Simulation summary

Fe₄O₇RbSb (space group No. 186); PBE+U; enthalpy of formation: -1.62 eV/atom
AsIn₃PSb (space group No. 8); PBEsol; atomic volume: 29.2 Å3/atom
copper(II) bromide (space group No. 12), under biaxial strain of +1.6% in the (001) plane; PBE+D3(BJ); N(E) within ~0.2 eV of EF: 0.662 states/eV per atom; Fermi velocity averaged over the Fermi surface: 3.540 10⁵ m/s; total energy per atom referenced to zero strain: 2.074 meV per atom; average in-plane normal stress (+ tensile, − compressive): 0.844 GPa
Cd3Zn3S4Se2 (space group P3m1); HSE06@PBE; computed bandgap energy: 1.52 eV
CdZn4Se5 (space group R3m); PBE; atomic volume: 25.3 Å3/atom
Fe₈TaW₃ (space group No. 156); PBE (remark: doubtful); N(E) within ~0.4 eV of EF: 1.163 states/eV per atom; spin polarization near the Fermi level: 7.34 %; largest local spin magnetic moment μ_spin: 1.373 μ_B
hexagonal diamond tin, under biaxial strain of -2% in the (112̄0) plane; PET-OMat-S (machine-learned potential); atomic volume: 35.9 Å3/atom; vs measured: unstrained Sn (I41/amd): volume = 27.05 Å³/atom (diffraction)
ordered Hf₀.₂₅Zr₀.₇₅O₂ (space group No. 115), uniaxially strained by +2.4% along [110]; PBEsol (remark: doubtful); directional harmonic mean hole mass ⟨1/mh*⟩⁻¹: 1.385 m_0